Computed values

Calculations on lithium manganese tungsten oxide (Li4MnW3O12) [P1] with r2SCAN+U yield a rigidity modulus of 59 GPa and a Young's modulus E of 149 GPa.

With GGA-PBEsol, we obtain for ErNiIn intermetallic [P-62m] a rigidity modulus of 35 GPa and a Young's modulus E of 93 GPa.

Calculations on barium lanthanum copper telluride (BaLaCuTe3) [Pnma] with r²SCAN yield a rigidity modulus of 19 GPa and a Young's modulus E of 47 GPa.

With r2SCAN+rVV10, we obtain for Y4BBr5 [C2/m] a rigidity modulus of 24 GPa and a Young's modulus E of 58 GPa.

Calculations on Cu4ZrS4 [I-42m] with r²SCAN yield a rigidity modulus of 36 GPa and a Young's modulus E of 93 GPa.

Calculations on CeZnGeO [P4/nmm] with r²SCAN yield a rigidity modulus of 52 GPa and a Young's modulus E of 125 GPa.

With r2SCAN+rVV10, we obtain for NiRu11O48 [P1] a rigidity modulus of 11 GPa and a Young's modulus E of 27 GPa.

With r²SCAN, we obtain for potassium auride [Pm-3m] a rigidity modulus of 11 GPa and a Young's modulus E of 27 GPa.

Calculations on Mn15Ni16Ag intermetallic [Fm-3m] with r²SCAN yield a rigidity modulus of 79 GPa and a Young's modulus E of 203 GPa.

Calculations on calcium iron platinum oxide (Ca7FePt24O48) [Cmmm] with r²SCAN yield a rigidity modulus of 73 GPa and a Young's modulus E of 197 GPa.

With r²SCAN, we obtain for Ni6ZnGa8 intermetallic [Pm-3m] a rigidity modulus of 53 GPa and a Young's modulus E of 142 GPa.

Calculations on MgTi2O2(PO4)2 [P21/c] with r²SCAN yield a rigidity modulus of 62 GPa and a Young's modulus E of 158 GPa.

Calculations on trititanium aluminide [P63/mmc] with GGA-PBEsol yield a rigidity modulus of 63 GPa and a Young's modulus E of 161 GPa. Experimentally, Ti3Al (P63/mmc) has a shear modulus of 59 GPa and a Young's modulus of 145 GPa (α2).

Calculations on BaPd2Cd3 intermetallic [P6/mmm] with r2SCAN+rVV10 yield a rigidity modulus of 24 GPa and a Young's modulus E of 66 GPa.

Calculations on thorium monosilicide [Pnma] with r²SCAN yield a rigidity modulus of 37 GPa and a Young's modulus E of 98 GPa.

Calculations on hafnium titanate [P2/c] (spin polarization neglected) with r²SCAN yield a rigidity modulus of 67.5 GPa and a Young's modulus E of 178 GPa.

With r2SCAN+rVV10, we obtain for CaAs2O6 [P-31m] a rigidity modulus of 75 GPa and a Young's modulus E of 190 GPa.

Calculations on Sr6P3N [R-3] with r²SCAN yield a rigidity modulus of 14 GPa and a Young's modulus E of 37 GPa.

Calculations on Fe2Ir3 [R-3m] with r²SCAN yield a rigidity modulus of 142 GPa and a Young's modulus E of 362 GPa.

Calculations on NdNi6Ge4 [P-6m2] with r²SCAN yield a rigidity modulus of 60 GPa and a Young's modulus E of 160 GPa.

Calculations on sodium rhenium oxide (NaRe2O6) [Fm-3m] with r²SCAN yield a rigidity modulus of 124 GPa and a Young's modulus E of 319 GPa.

Calculations on TlCa8Cr7F40 [P-1] with r2SCAN+U yield a rigidity modulus of 32 GPa and a Young's modulus E of 79 GPa.

Calculations on NaLi6Au5 intermetallic [Immm] with r²SCAN yield a rigidity modulus of 13 GPa and a Young's modulus E of 36 GPa.

Calculations on monoclinic MoO2 [P21/c] with r²SCAN yield a rigidity modulus of 133 GPa and a Young's modulus E of 345 GPa.

Calculations on cobalt nickel silicide (CoNi3Si4) [Pm] with GGA-PBEsol yield a rigidity modulus of 82 GPa and a Young's modulus E of 216 GPa.

Calculations on bismuth titanium niobium oxide (BiTiNbO6) [P1] with r²SCAN yield a rigidity modulus of 60 GPa and a Young's modulus E of 154 GPa.

With r2SCAN+rVV10, we obtain for AgCrP2Se6 [C2] a rigidity modulus of 17 GPa and a Young's modulus E of 42 GPa.

With r2SCAN+rVV10, we obtain for lithium titanium sulfide (Li4TiS4) [I-42m] a rigidity modulus of 15 GPa and a Young's modulus E of 39 GPa.

With r²SCAN, we obtain for KNaLaTaO5 [P4/nmm] a rigidity modulus of 39 GPa and a Young's modulus E of 100 GPa.

Calculations on magnesium tin antimonide (MgSn2Sb2) [Cmc21] with r2SCAN+rVV10 yield a rigidity modulus of 15 GPa and a Young's modulus E of 39 GPa.

With r²SCAN, we obtain for BiInS2 [P21/m] a rigidity modulus of 15 GPa and a Young's modulus E of 41 GPa.

With r²SCAN, we obtain for CaRh6GeBi3 [P-6m2] a rigidity modulus of 49 GPa and a Young's modulus E of 132 GPa.